{"compound": "RbAgTe (rubidium silver telluride)", "space_group": "P-6m2, hexagonal", "method": "DFT (LDA)", "calculated E_g^dir [eV]": 0.468}
{"compound": "B2 ScPt", "method": "DFT (LDA)", "bulk elastic modulus [GPa]": 162}
{"compound": "IrGe (iridium germanide)", "space_group": "P4/nmm, tetragonal", "system": "constrained to the NiGe lattice", "method": "DFT (r2SCAN)", "mean nearest-neighbor separation [Å]": 2.338, "avg. NN distance at the Ir site (10 neighbors) [Å]": 2.601}
{"compound": "Al5P3As2", "space_group": "R3m, rhombohedral", "method": "r2SCANh", "calculated E_g^dir [eV]": 3.239}
{"compound": "GaAl2P2As", "space_group": "I-4m2, tetragonal", "method": "GFN1-xTB (tight binding)", "atomic volume [Å³ per atom]": 21.8}
{"compound": "intermetallic HfZrAu2", "space_group": "P4mm, tetragonal", "method": "MACE-MPA-0 (machine-learned potential)", "ΔH_f [eV/atom]": -0.52}
{"compound": "intermetallic ZnPdCuSn", "space_group": "I-4m2, tetragonal", "method": "r2SCAN+SOC", "electronic density of states near the Fermi level (within about 0.2 eV) [states/eV per atom]": 0.271, "Fermi velocity averaged over the Fermi surface [10⁵ m/s]": 8.378}
{"compound": "Na2HgSe2", "space_group": "I4/mmm", "method": "GLLB-SC", "calculated E_g^dir [eV]": 2.870}
{"compound": "SiGe", "space_group": "Pmma, orthorhombic", "system": "under an applied pressure of 2 GPa", "method": "DFT (r2SCAN)", "a-axis lattice constant [Å]": 3.893, "b-axis lattice constant [Å]": 3.898, "cell length c [Å]": 5.499, "mass density [g/cc]": 4.009, "mean nearest-neighbor separation [Å]": 2.367, "shortest Ge–neighbor distance in the first coordination shell [Å]": 2.383}
{"compound": "intermetallic Mn2Fe2Ni", "space_group": "I4mm, tetragonal", "method": "SevenNet-0 (machine-learned potential)", "elastic stiffness constant C44 [GPa]": 157.9, "ν_H": 0.337, "polycrystalline longitudinal sound velocity [km s⁻¹]": 7.132, "transverse acoustic velocity v_T in polycrystalline form [km s⁻¹]": 3.538, "elastic Debye temperature θ_D [K]": 532.7}
{"compound": "ScBiS2 (scandium bismuth sulfide)", "space_group": "C2/c, monoclinic", "system": "uniaxial strain ∥ [010]: -1.6%", "method": "hybrid DFT (HSE06)", "calculated E_gap [eV]": 0.00}
{"compound": "r-BS", "space_group": "R-3m", "method": "r2SCAN+rVV10", "mass density [g/cc]": 2.602, "mean nearest-neighbor separation [Å]": 1.823, "a-axis lattice constant [Å]": 3.049, "cell length c [Å]": 20.39, "avg. NN distance at the B site (4 neighbors) [Å]": 1.885, "measured": "a = 3.059, c = 20.371 Å (rhombohedral r-BS, hexagonal setting, powder X-ray diffraction)"}
{"compound": "KGaGeS4", "space_group": "I-4, tetragonal", "system": "constrained to the KGaSnS4 lattice", "method": "DFT (PBEsol)", "lowest zone-centre optic mode frequency (negative when imaginary) [cm⁻¹]": 69.62, "relative permittivity ε_r (electronic contribution, averaged over directions)": 4.804, "n_∞ (orientational average)": 2.192, "optical anisotropy Δn (n_e − n_o)": -0.031}
{"compound": "FeCu4S4 (iron copper sulfide)", "space_group": "I-42m, tetragonal", "system": "under an applied pressure of 1.5 GPa", "method": "DFT (PBEsol)", "remark": "without LO-TO splitting", "highest Γ-point phonon frequency [cm⁻¹]": 386}
{"compound": "Pd2Ag2Ga", "space_group": "Fmmm", "method": "r2SCAN-L", "calculated E_gap [eV]": 0.00}
{"compound": "Cu3Zn2Al", "space_group": "Cmmm", "method": "hybrid DFT (HSE06)", "bulk elastic modulus [GPa]": 115}
{"compound": "Al4P3As", "space_group": "R-3m, rhombohedral", "method": "hybrid DFT (HSE06)", "bulk elastic modulus [GPa]": 107}
{"compound": "ZnHg3Te4", "space_group": "P-43m", "method": "SG4", "atomic volume [Å³ per atom]": 32.8}
{"compound": "intermetallic CuPd2Al4", "space_group": "Cmmm, orthorhombic", "method": "r2SCAN+SOC", "electronic density of states near the Fermi level (within about 0.2 eV) [states/eV per atom]": 0.259}
{"compound": "Rb2SrOsO6 (rubidium strontium osmium oxide)", "space_group": "Fm-3m, cubic", "method": "MACE-MPA-0 (machine-learned potential)", "remark": "without LO-TO splitting", "highest Γ-point phonon frequency [cm⁻¹]": 780}
{"compound": "intermetallic AlRuGa", "space_group": "Pmmm, orthorhombic", "method": "SevenNet-l3i5 (machine-learned potential)", "lowest zone-centre optic mode frequency (negative when imaginary) [cm⁻¹]": 112.1}
{"compound": "CsLi2As", "space_group": "R-3m", "method": "MACE-MPA-0 (machine-learned potential)", "bulk elastic modulus [GPa]": 23}
{"compound": "Au2CaSiTe4", "space_group": "I-42m", "method": "hybrid DFT (HSE06)", "atomic volume [Å³ per atom]": 32.3}
{"compound": "černýite (Cu2CdSnS4)", "system": "uniaxial strain ∥ [100]: +2.4%", "method": "PET-MAD-S 1.6 (machine-learned potential)", "E_strained − E_unstrained [meV per atom]": 1.322, "applied uniaxial stress (σ > 0 for tension) [GPa]": 0.853}
{"compound": "VCuZn6", "space_group": "P4/mmm", "method": "DFT (PBEsol)", "lowest zone-centre optic mode frequency (negative when imaginary) [cm⁻¹]": 96.15}
{"compound": "intermetallic Ir2AgZn4", "space_group": "Cmmm, orthorhombic", "method": "WC", "calculated E_gap [eV]": 0.00}
{"compound": "CaMgLaGa", "space_group": "F-43m", "method": "PBEsol+D3", "ΔH_f [eV/atom]": -0.35}
{"compound": "BaZn2Al", "space_group": "R-3m", "method": "DFT (PBEsol)", "electronic density of states near the Fermi level (within about 0.2 eV) [states/eV per atom]": 0.649, "Fermi velocity averaged over the Fermi surface [10⁵ m/s]": 4.966, "Voigt–Reuss–Hill shear modulus [GPa]": 21.86, "isotropic Young's modulus in the Voigt–Reuss–Hill (VRH) scheme [GPa]": 56.35, "elastic stiffness constant C11 [GPa]": 91.70, "elastic stiffness constant C12 [GPa]": 33.83}
{"compound": "BaRu2P2 (barium ruthenium phosphide)", "space_group": "Fmmm, orthorhombic", "method": "AM05", "calculated E_gap [eV]": 0.00}
{"compound": "ZrPtGe", "space_group": "P63mc", "method": "DFT (r2SCAN)", "electronic density of states near the Fermi level (within about 0.2 eV) [states/eV per atom]": 0.243, "relative total energy (F-43m phase taken as zero) [meV per atom]": 84.25}
{"compound": "intermetallic Pd3Zn", "space_group": "Pm-3m, cubic", "system": "+1.5% isotropic strain within the (001) plane", "method": "HSE12", "electronic density of states near the Fermi level (within about 0.2 eV) [states/eV per atom]": 0.606, "Fermi velocity averaged over the Fermi surface [10⁵ m/s]": 5.206, "E_strained − E_unstrained [meV per atom]": -3.231, "average in-plane normal stress (+ tensile, − compressive) [GPa]": -0.880}
{"compound": "intermetallic YNi3Cu2", "space_group": "P6/mmm, hexagonal", "system": "-0.75% isotropic strain within the (0001) plane", "method": "MACE-MPA-0 (machine-learned potential)", "atomic volume [Å³ per atom]": 14.1}